Computed values

Task: estimate the r²SCAN+D3(BJ) result for Hf2ZrSe4Te2 in P3m1, No. 156.
Answer: crystal density 6.930 g/cm3, average nearest-neighbor distance 2.721 Å, unit-cell edge length a 3.826 Å, lattice constant c 19.27 Å and average distance from the Zr site to its 6 nearest neighbors 2.786 Å

Q: What does r2SCAN meta-GGA give for LaAuTe2 in C2/m?
A: The crystal density is 7.019 g/cm3, the average nearest-neighbor distance is 2.772 Å, the unit-cell edge length a is 7.915 Å, the unit-cell parameter b is 5.304 Å, the lattice constant c is 6.921 Å and the conventional unit cell angle β is 105.8 deg.

Q: What does r2SCAN meta-GGA give for TaPt in Cmcm, No. 63?
A: The crystal density is 18.82 g/cm3, the average nearest-neighbor distance is 2.725 Å, the unit-cell edge length a is 2.801 Å, the unit-cell parameter b is 10.38 Å, the lattice constant c is 4.566 Å and the smallest separation between any platinum atom and another atom is 2.725 Å.

Task: estimate the HSE06 hybrid DFT result for BeHgS2 in Pmc21, No. 26.
Answer: crystal density 5.889 g/cm3, average nearest-neighbor distance 2.221 Å, unit-cell edge length a 3.689 Å, unit-cell parameter b 6.688 Å, lattice constant c 6.257 Å and average distance from the Hg site to its 4 nearest neighbors 2.541 Å

Task: estimate the r2SCAN meta-GGA result for Al5N2As3 in R3m, No. 160.
Answer: crystal density 3.702 g/cm3, average nearest-neighbor distance 2.124 Å, unit-cell edge length a 3.642 Å and mean first-shell distance ⟨R⟩ for the Al site 2.215 Å

Q: What does r2SCAN meta-GGA give for MgCd2Sn in P4/mmm?
A: The crystal density is 6.756 g/cm3, the average nearest-neighbor distance is 3.123 Å, the unit-cell edge length a is 4.417 Å, the lattice constant c is 4.634 Å and the average distance from the Cd site to its 12 nearest neighbors is 3.175 Å.

Task: estimate the DFT (PBEsol) result for AuGeSb in P3m1, No. 156.
Answer: crystal density 10.10 g/cm3, average nearest-neighbor distance 2.678 Å, unit-cell edge length a 3.886 Å, lattice constant c 4.920 Å and average distance from the Sb site to its 6 nearest neighbors 2.866 Å

Q: What does r2SCAN meta-GGA give for Cd2AlIn3O8 in R-3m, No. 166?
A: The crystal density is 6.614 g/cm3, the average nearest-neighbor distance is 2.060 Å, the unit-cell edge length a is 6.423 Å, the lattice constant c is 15.27 Å, the mean nearest-neighbour (NN) distance of aluminum for a coordination number of 6 is 1.975 Å and the mean nearest-neighbour (NN) distance of indium for a coordination number of 6 is 2.172 Å.

Task: estimate the r2SCAN meta-GGA result for NiCu2Sn in Amm2, No. 38.
Answer: crystal density 9.404 g/cm3, average nearest-neighbor distance 2.571 Å, unit-cell edge length a 4.269 Å, unit-cell parameter b 5.452 Å, lattice constant c 9.241 Å and average distance from the Ni site to its 12 nearest neighbors 2.660 Å

Q: What does HSE06 hybrid DFT give for GeBiO2I in I4mm, No. 107?
A: The crystal density is 7.012 g/cm3, the average nearest-neighbor distance is 2.436 Å, the unit-cell edge length a is 3.875 Å, the lattice constant c is 13.90 Å and the average distance from the Ge site to its 4 nearest neighbors is 2.168 Å.

Q: What does r2SCAN meta-GGA give for InGa3N4 in R3m, No. 160?
A: The crystal density is 6.367 g/cm3, the average nearest-neighbor distance is 1.960 Å, the unit-cell edge length a is 3.263 Å, the lattice constant c is 32.24 Å and the average distance from the N site to its 4 nearest neighbors is 2.006 Å.

Q: What does r2SCAN meta-GGA give for Zr2AlO in P63/mmc?
A: The crystal density is 5.847 g/cm3, the average nearest-neighbor distance is 2.474 Å, the unit-cell edge length a is 3.134 Å, the lattice constant c is 15.05 Å and the average distance from the Zr site to its 3 nearest neighbors is 2.321 Å.

Task: estimate the DFT (PBEsol) result for Zn7S2Se2Te3 in R3m, No. 160.
Answer: crystal density 5.305 g/cm3, average nearest-neighbor distance 2.436 Å, unit-cell edge length a 4.066 Å, lattice constant c 69.68 Å and average distance from the Zn site to its 4 nearest neighbors 2.493 Å

Task: estimate the r2SCAN meta-GGA result for AlPS2Se2 in C2.
Answer: crystal density 3.118 g/cm3, average nearest-neighbor distance 2.149 Å, unit-cell edge length a 8.156 Å, unit-cell parameter b 8.958 Å, lattice constant c 5.672 Å and conventional unit cell angle β 134.0 deg

Q: What does r2SCAN meta-GGA give for CoNiAl2 in Pmc21?
A: The crystal density is 6.019 g/cm3, the average nearest-neighbor distance is 2.418 Å, the unit-cell edge length a is 4.025 Å, the unit-cell parameter b is 4.928 Å, the lattice constant c is 4.773 Å and the average distance from the Ni site to its 11 nearest neighbors is 2.530 Å.

Q: What does r2SCAN meta-GGA give for Y2ZrC3 in I4/mmm, No. 139?
A: The crystal density is 5.565 g/cm3, the average nearest-neighbor distance is 2.390 Å, the unit-cell edge length a is 3.498 Å, the lattice constant c is 14.88 Å and the average distance from the C site to its 6 nearest neighbors is 2.477 Å.

Q: What does r2SCAN meta-GGA give for KNaLiVS4 in I-4?
A: The crystal density is 2.144 g/cm3, the average nearest-neighbor distance is 2.416 Å, the unit-cell edge length a is 6.811 Å, the lattice constant c is 8.289 Å and the average distance from the S site to its 3 nearest neighbors is 2.474 Å.

Q: What does r2SCAN meta-GGA give for Cs4Hg2PAs in P-6m2, No. 187?
A: The crystal density is 5.441 g/cm3, the average nearest-neighbor distance is 3.428 Å, the unit-cell edge length a is 5.474 Å, the lattice constant c is 12.21 Å and the average distance from the Hg site to its 3 nearest neighbors is 3.161 Å.

Experiment gives NaPN2 (I-42d) a = 4.972, c = 6.976 Å (quoted from Landskron et al.).
Q: What does DFT (PBEsol) give for chalcopyrite NaPN2 in I-42d?
A: The crystal density is 3.148 g/cm3, the average nearest-neighbor distance is 1.833 Å, the unit-cell edge length a is 4.966 Å, the lattice constant c is 7.011 Å and the average distance from the Na site to its 4 nearest neighbors is 2.399 Å.

Q: What does r2SCAN meta-GGA give for ZnSc2GeN4 in Pm?
A: The crystal density is 4.544 g/cm3, the average nearest-neighbor distance is 1.946 Å, the unit-cell edge length a is 5.217 Å, the unit-cell parameter b is 3.336 Å, the lattice constant c is 5.962 Å and the conventional unit cell angle β is 90.17 deg.

Task: estimate the r2SCAN meta-GGA result for LaInAlSn in Pmmm, No. 47.
Answer: crystal density 6.469 g/cm3, average nearest-neighbor distance 3.284 Å, unit-cell edge length a 4.603 Å, unit-cell parameter b 4.686 Å, lattice constant c 4.753 Å and average distance from the Al site to its 12 nearest neighbors 3.310 Å

Q: What does DFT (PBEsol) give for AlBAs2 in P-4m2, No. 115?
A: The crystal density is 4.319 g/cm3, the average nearest-neighbor distance is 2.216 Å, the unit-cell edge length a is 3.647 Å, the lattice constant c is 5.422 Å and the average distance from the As site to its 2 nearest neighbors is 2.153 Å.

Task: estimate the r2SCAN meta-GGA result for SrCa3Au4Sb4 in Fmm2, No. 42.
Answer: crystal density 7.626 g/cm3, average nearest-neighbor distance 2.912 Å, unit-cell edge length a 8.755 Å, unit-cell parameter b 9.238 Å, lattice constant c 15.97 Å and mean nearest-neighbour (NN) distance of strontium for a coordination number of 12 3.461 Å

Task: estimate the r2SCAN meta-GGA result for Ga3Al2N2As3 in R3m, No. 160.
Answer: crystal density 4.775 g/cm3, average nearest-neighbor distance 2.144 Å, unit-cell edge length a 3.691 Å, lattice constant c 45.62 Å and average distance from the As site to its 4 nearest neighbors 2.377 Å